Benchmark for C6H10N18O2 (P-1)

Volume. Calculations give 9.69 Å³/atom with r²SCAN+rVV10. In the lab it is 10.02 Å³/atom (173 K, diffraction).